## Y3Zn (P4/mmm)
r²SCAN results
volume: 28.2 Å³ per atom

## V4O9 (Cmmm)
r²SCAN+U results
volume: 12.5 Å³ per atom
lab value: V4O9 (Pnma): volume = 11.76 Å³/atom (diffraction)

## Cr8InCu3S16 (R3m)
r²SCAN results
volume: 17.7 Å³ per atom

## Sn3Ir2 (P63/mmc)
r²SCAN results
volume: 20.6 Å³ per atom